First-principles data

Within Boltzmann equation in PET-MAD, on a structure that the potential relaxed and DFT didn't, tetragonal Li2CuTaS4 (space group P-42m, no. 111) (temperature: 300) is found to have a wave-like tunneling fraction of κ_L at 300 K from the Boltzmann transport equation with a machine learning potential of 2.15 %, a four-phonon scattering fraction for heat-carrying phonons at 300 K (BTE, MLIP) of 16.8 %, a phonon MFP at 50% of cumulative κ_L at 300 K from the Boltzmann transport equation with an MLIP of 45.3 nm, a MLIP lattice thermal conductivity in the a direction at 300 K from the phonon BTE of 2.46 W/m·K, a κ_lat along the b axis at 300 K from the phonon Boltzmann equation with a machine-learned potential of 2.46 W/m·K and a lattice thermal conductivity along the c axis at 300 K (BTE, MLIP) of 8.81 W/m·K.
monoclinic AuSbTe (space group C2/c, no. 15) (temperature: 300) was studied in Boltzmann equation in PET-MAD, on a structure that the potential relaxed and DFT didn't, where its wave-like tunneling fraction of κ_L at 300 K from the Boltzmann transport equation with a machine learning potential equals 5.02 %, its four-phonon scattering fraction for heat-carrying phonons at 300 K (BTE, MLIP) equals 16.0 %, its phonon MFP at 50% of cumulative κ_L at 300 K from the Boltzmann transport equation with an MLIP equals 22.4 nm, its MLIP lattice thermal conductivity in the a direction at 300 K from the phonon BTE equals 1.70 W/m·K, its κ_lat along the b axis at 300 K from the phonon Boltzmann equation with a machine-learned potential equals 0.65 W/m·K and its lattice thermal conductivity along the c axis at 300 K (BTE, MLIP) equals 1.84 W/m·K.
trigonal BiAlTeO6 (space group P312, no. 149) (temperature: 300) was studied in Boltzmann equation in PET-MAD, on a structure that the potential relaxed and DFT didn't, where its wave-like tunneling fraction of κ_L at 300 K from the Boltzmann transport equation with a machine learning potential equals 3.02 %, its four-phonon scattering fraction for heat-carrying phonons at 300 K (BTE, MLIP) equals 6.3 %, its phonon MFP at 50% of cumulative κ_L at 300 K from the Boltzmann transport equation with an MLIP equals 20.1 nm, its MLIP lattice thermal conductivity in the a direction at 300 K from the phonon BTE equals 7.31 W/m·K, its κ_lat along the b axis at 300 K from the phonon Boltzmann equation with a machine-learned potential equals 7.31 W/m·K and its lattice thermal conductivity along the c axis at 300 K (BTE, MLIP) equals 4.96 W/m·K.
Within Boltzmann equation in PET-MAD, on a structure that the potential relaxed and DFT didn't, trigonal HfW6O14 (space group P3, no. 143) (temperature: 300, grain: 50) is found to have a wave-like tunneling fraction of κ_L at 300 K from the Boltzmann transport equation with a machine learning potential of 3.81 %, a four-phonon scattering fraction for heat-carrying phonons at 300 K (BTE, MLIP) of 2.2 %, a phonon MFP at 50% of cumulative κ_L at 300 K from the Boltzmann transport equation with an MLIP of 213.9 nm, a MLIP lattice thermal conductivity in the a direction at 300 K from the phonon BTE of 12.60 W/m·K, a κ_lat along the b axis at 300 K from the phonon Boltzmann equation with a machine-learned potential of 12.60 W/m·K and a lattice thermal conductivity along the c axis at 300 K (BTE, MLIP) of 15.53 W/m·K.
Y2O2Te (space group I4/mmm) (temperature: 300, grain: 50) was studied in Boltzmann equation in PET-MAD, on a structure that the potential relaxed and DFT didn't, where its wave-like tunneling fraction of κ_L at 300 K from the Boltzmann transport equation with a machine learning potential equals 1.17 %, its four-phonon scattering fraction for heat-carrying phonons at 300 K (BTE, MLIP) equals 9.7 %, its phonon MFP at 50% of cumulative κ_L at 300 K from the Boltzmann transport equation with an MLIP equals 20.1 nm, its MLIP lattice thermal conductivity in the a direction at 300 K from the phonon BTE equals 13.96 W/m·K, its κ_lat along the b axis at 300 K from the phonon Boltzmann equation with a machine-learned potential equals 13.96 W/m·K and its lattice thermal conductivity along the c axis at 300 K (BTE, MLIP) equals 5.17 W/m·K.
Within Boltzmann equation in PET-MAD, on a structure that the potential relaxed and DFT didn't, orthorhombic lithium metagermanate (space group Cmc2_1, no. 36) (temperature: 300) is found to have a wave-like tunneling fraction of κ_L at 300 K from the Boltzmann transport equation with a machine learning potential of 2.31 %, a four-phonon scattering fraction for heat-carrying phonons at 300 K (BTE, MLIP) of 5.2 %, a phonon MFP at 50% of cumulative κ_L at 300 K from the Boltzmann transport equation with an MLIP of 45.3 nm, a MLIP lattice thermal conductivity in the a direction at 300 K from the phonon BTE of 9.70 W/m·K, a κ_lat along the b axis at 300 K from the phonon Boltzmann equation with a machine-learned potential of 12.64 W/m·K and a lattice thermal conductivity along the c axis at 300 K (BTE, MLIP) of 17.28 W/m·K.
Within Boltzmann equation in PET-OMat, on a structure that the potential relaxed and DFT didn't, KNaNi2O4 (space group P1) (temperature: 300) is found to have a wave-like tunneling fraction of κ_L at 300 K from the Boltzmann transport equation with a machine learning potential of 38.00 %, a four-phonon scattering fraction for heat-carrying phonons at 300 K (BTE, MLIP) of 16.0 %, a phonon MFP at 50% of cumulative κ_L at 300 K from the Boltzmann transport equation with an MLIP of 3.6 nm, a MLIP lattice thermal conductivity in the a direction at 300 K from the phonon BTE of 0.82 W/m·K, a κ_lat along the b axis at 300 K from the phonon Boltzmann equation with a machine-learned potential of 0.99 W/m·K and a lattice thermal conductivity along the c axis at 300 K (BTE, MLIP) of 3.67 W/m·K.
layered lithium cobalt oxide (space group R-3m, no. 166) (temperature: 300) was studied in Boltzmann equation in PET-MAD, on a structure that the potential relaxed and DFT didn't, where its wave-like tunneling fraction of κ_L at 300 K from the Boltzmann transport equation with a machine learning potential equals 1.00 %, its four-phonon scattering fraction for heat-carrying phonons at 300 K (BTE, MLIP) equals 16.0 %, its phonon MFP at 50% of cumulative κ_L at 300 K from the Boltzmann transport equation with an MLIP equals 21.8 nm, its MLIP lattice thermal conductivity in the a direction at 300 K from the phonon BTE equals 31.54 W/m·K, its κ_lat along the b axis at 300 K from the phonon Boltzmann equation with a machine-learned potential equals 31.54 W/m·K and its lattice thermal conductivity along the c axis at 300 K (BTE, MLIP) equals 6.81 W/m·K. In experiments on LiCoO2 (R-3m), the thermal conductivity is 4 W/(m K) (polycrystal, 280 K, steady-state).
Within Boltzmann equation in PET-MAD, on a structure that the potential relaxed and DFT didn't, monoclinic Cu2ZnGeTe4 (space group Pc, no. 7) (temperature: 300) is found to have a wave-like tunneling fraction of κ_L at 300 K from the Boltzmann transport equation with a machine learning potential of 1.25 %, a four-phonon scattering fraction for heat-carrying phonons at 300 K (BTE, MLIP) of 16.5 %, a phonon MFP at 50% of cumulative κ_L at 300 K from the Boltzmann transport equation with an MLIP of 143.9 nm, a MLIP lattice thermal conductivity in the a direction at 300 K from the phonon BTE of 7.55 W/m·K, a κ_lat along the b axis at 300 K from the phonon Boltzmann equation with a machine-learned potential of 7.44 W/m·K and a lattice thermal conductivity along the c axis at 300 K (BTE, MLIP) of 8.25 W/m·K. When Cu2ZnGeTe4 (I-4) is measured, the thermal conductivity is 3.8 W/(m K) (295 K, less the electrons' part, lattice part).
Within Boltzmann equation in PET-MAD, on a structure that the potential relaxed and DFT didn't, orthorhombic beryllium oxide (space group Ima2, no. 46) (temperature: 300, grain: 20) is found to have a wave-like tunneling fraction of κ_L at 300 K from the Boltzmann transport equation with a machine learning potential of 1.93 %, a four-phonon scattering fraction for heat-carrying phonons at 300 K (BTE, MLIP) of 4.2 %, a phonon MFP at 50% of cumulative κ_L at 300 K from the Boltzmann transport equation with an MLIP of 85.4 nm, a MLIP lattice thermal conductivity in the a direction at 300 K from the phonon BTE of 28.22 W/m·K, a κ_lat along the b axis at 300 K from the phonon Boltzmann equation with a machine-learned potential of 38.39 W/m·K and a lattice thermal conductivity along the c axis at 300 K (BTE, MLIP) of 57.04 W/m·K. Measurements on BeO (P63mc) find a thermal conductivity of 2.5 W/(cm K), or 250 W/(m K) (approximate). Measurements on BeO (bromellite, P63mc) find a thermal conductivity of 370 W/(m K) (in the basal plane).
orthorhombic RbLaHgTe3 (space group Pnma, no. 62) (temperature: 300) was studied in Boltzmann equation in PET-MAD, on a structure that the potential relaxed and DFT didn't, where its wave-like tunneling fraction of κ_L at 300 K from the Boltzmann transport equation with a machine learning potential equals 22.39 %, its four-phonon scattering fraction for heat-carrying phonons at 300 K (BTE, MLIP) equals 18.9 %, its phonon MFP at 50% of cumulative κ_L at 300 K from the Boltzmann transport equation with an MLIP equals 5.9 nm, its MLIP lattice thermal conductivity in the a direction at 300 K from the phonon BTE equals 0.36 W/m·K, its κ_lat along the b axis at 300 K from the phonon Boltzmann equation with a machine-learned potential equals 0.63 W/m·K and its lattice thermal conductivity along the c axis at 300 K (BTE, MLIP) equals 0.18 W/m·K.
orthorhombic MgTiAs2O8 (space group Cmmm, no. 65) (temperature: 300, grain: 20) was studied in Boltzmann equation in PET-MAD, on a structure that the potential relaxed and DFT didn't, where its wave-like tunneling fraction of κ_L at 300 K from the Boltzmann transport equation with a machine learning potential equals 2.58 %, its four-phonon scattering fraction for heat-carrying phonons at 300 K (BTE, MLIP) equals 4.8 %, its phonon MFP at 50% of cumulative κ_L at 300 K from the Boltzmann transport equation with an MLIP equals 52.0 nm, its MLIP lattice thermal conductivity in the a direction at 300 K from the phonon BTE equals 11.71 W/m·K, its κ_lat along the b axis at 300 K from the phonon Boltzmann equation with a machine-learned potential equals 21.55 W/m·K and its lattice thermal conductivity along the c axis at 300 K (BTE, MLIP) equals 24.22 W/m·K.
Within Boltzmann equation in PET-MAD, on a structure that the potential relaxed and DFT didn't, Li2Mg6O7 (space group Fm-3m) (temperature: 300) is found to have a wave-like tunneling fraction of κ_L at 300 K from the Boltzmann transport equation with a machine learning potential of 7.90 %, a four-phonon scattering fraction for heat-carrying phonons at 300 K (BTE, MLIP) of 3.9 %, a phonon MFP at 50% of cumulative κ_L at 300 K from the Boltzmann transport equation with an MLIP of 33.0 nm, a MLIP lattice thermal conductivity in the a direction at 300 K from the phonon BTE of 8.86 W/m·K, a κ_lat along the b axis at 300 K from the phonon Boltzmann equation with a machine-learned potential of 8.86 W/m·K and a lattice thermal conductivity along the c axis at 300 K (BTE, MLIP) of 8.86 W/m·K.
Cs2TlCuGeTe4 (space group P212121) (temperature: 300) was studied in Boltzmann equation in PET-MAD, on a structure that the potential relaxed and DFT didn't, where its wave-like tunneling fraction of κ_L at 300 K from the Boltzmann transport equation with a machine learning potential equals 52.82 %, its four-phonon scattering fraction for heat-carrying phonons at 300 K (BTE, MLIP) equals 12.1 %, its phonon MFP at 50% of cumulative κ_L at 300 K from the Boltzmann transport equation with an MLIP equals 8.4 nm, its MLIP lattice thermal conductivity in the a direction at 300 K from the phonon BTE equals 0.17 W/m·K, its κ_lat along the b axis at 300 K from the phonon Boltzmann equation with a machine-learned potential equals 0.23 W/m·K and its lattice thermal conductivity along the c axis at 300 K (BTE, MLIP) equals 0.19 W/m·K.
trigonal FeGeAsO6 (space group P312, no. 149) (temperature: 300) was studied in Boltzmann equation in PET-OMat, on a structure that the potential relaxed and DFT didn't, where its wave-like tunneling fraction of κ_L at 300 K from the Boltzmann transport equation with a machine learning potential equals 2.51 %, its four-phonon scattering fraction for heat-carrying phonons at 300 K (BTE, MLIP) equals 3.7 %, its phonon MFP at 50% of cumulative κ_L at 300 K from the Boltzmann transport equation with an MLIP equals 38.4 nm, its MLIP lattice thermal conductivity in the a direction at 300 K from the phonon BTE equals 13.37 W/m·K, its κ_lat along the b axis at 300 K from the phonon Boltzmann equation with a machine-learned potential equals 13.37 W/m·K and its lattice thermal conductivity along the c axis at 300 K (BTE, MLIP) equals 10.89 W/m·K.
Within Boltzmann equation in PET-MAD, on a structure that the potential relaxed and DFT didn't, monoclinic aluminum tantalate (space group C2/m, no. 12) (temperature: 300) is found to have a wave-like tunneling fraction of κ_L at 300 K from the Boltzmann transport equation with a machine learning potential of 2.02 %, a four-phonon scattering fraction for heat-carrying phonons at 300 K (BTE, MLIP) of 3.2 %, a phonon MFP at 50% of cumulative κ_L at 300 K from the Boltzmann transport equation with an MLIP of 67.6 nm, a MLIP lattice thermal conductivity in the a direction at 300 K from the phonon BTE of 12.98 W/m·K, a κ_lat along the b axis at 300 K from the phonon Boltzmann equation with a machine-learned potential of 21.44 W/m·K and a lattice thermal conductivity along the c axis at 300 K (BTE, MLIP) of 13.47 W/m·K. In the lab, it shows a thermal conductivity of 3.9 W/(m K) (polycrystal, 94.5% dense, 298 K, laser flash with DSC heat capacity).